[PBE] rocksalt NdN: unit-cell parameter a = 5.164 Å; vs lab value: a = 5.15 Å (NaCl type)
[PBEsol] Na2WO4 (Fd-3m): unit-cell parameter a = 9.120 Å; vs lab value: a = 9.122 Å (cubic spinel, ceramic, 300 K, powder XRD)
[r2SCANh] KAg11V4O16 (Pbca): unit-cell parameter a = 10.435 Å, length of lattice vector b = 16.629 Å, c = 10.637 Å
[HSEsol] NaGe3P3 (Pmc2_1): unit-cell parameter a = 3.596 Å, length of lattice vector b = 8.362 Å, c = 10.338 Å; vs lab value: a = 3.628, b = 8.407, c = 10.332 Å (93 K, diffraction, on the paper's own axes)
[rev-vdW-DF2] ferberite (FeWO4): unit-cell parameter a = 4.672 Å, length of lattice vector b = 5.688 Å, c = 4.954 Å, β angle = 89.30 degrees; vs lab value: a = 4.742, b = 5.716, c = 4.971 Å (single crystal, 300 K, single-crystal XRD, on the paper's own axes)
[BEEF-vdW] Nd2Te3 (Pnma): unit-cell parameter a = 12.427 Å, length of lattice vector b = 4.452 Å, c = 12.143 Å; vs lab value: a = 12.186, b = 4.387, c = 11.869 Å (153 K, diffraction, on the paper's own axes)
[LDA] C15 ZrCo2 (Fd-3m): unit-cell parameter a = 6.738 Å; vs lab value: a = 6.951 Å (MgCu2 type (C15))
[r²SCAN] CsErZnSe3 (Cmcm): unit-cell parameter a = 4.122 Å, length of lattice vector b = 16.078 Å, c = 10.870 Å; vs lab value: a = 4.117, b = 15.816, c = 10.857 Å (153 K, diffraction, on the paper's own axes)
[r2SCAN+D4] pyrite-type OsTe2: unit-cell parameter a = 6.421 Å; vs lab value: a = 6.369 Å (pyrite)
[r²SCAN] NZP-type RbTi2(PO4)3: unit-cell parameter a = 8.331 Å, c = 23.647 Å; vs lab value: a = 8.35, c = 23.43 Å (rhombohedral)
[vdW-DF2] RbY(TeO3)2 (Pnma): unit-cell parameter a = 14.064 Å, length of lattice vector b = 6.199 Å, c = 8.940 Å; vs lab value: a = 13.728, b = 6.041, c = 8.632 Å (298 K, diffraction, on the paper's own axes)
[vdW-DF3-opt2] β-MgMoO4: unit-cell parameter a = 10.315 Å, length of lattice vector b = 9.307 Å, c = 7.059 Å, β angle = 107.02 degrees
[PBEsol] LiFePO4 (Pnma): unit-cell parameter a = 10.217 Å, length of lattice vector b = 5.975 Å; vs lab value: a = 10.332, b = 6.01, c = 4.692 Å (diffraction, on the paper's own axes)
[BEEF-vdW] CdCl2-type CoCl2: unit-cell parameter a = 3.608 Å, c = 18.113 Å; vs lab value: a = 3.544 Å (CdCl2 type)
[r2SCANh] NaFeO2 (Pna21): unit-cell parameter a = 5.669 Å, length of lattice vector b = 7.068 Å, c = 5.367 Å; vs lab value: a = 5.672, b = 7.136, c = 5.377 Å (diffraction, on the paper's own axes)
[r²SCAN] K2CuNbS4 (Fddd): unit-cell parameter a = 5.543 Å, length of lattice vector b = 13.192 Å, c = 23.222 Å; vs lab value: a = 5.585, b = 13.132, c = 23.126 Å (diffraction, on the paper's own axes)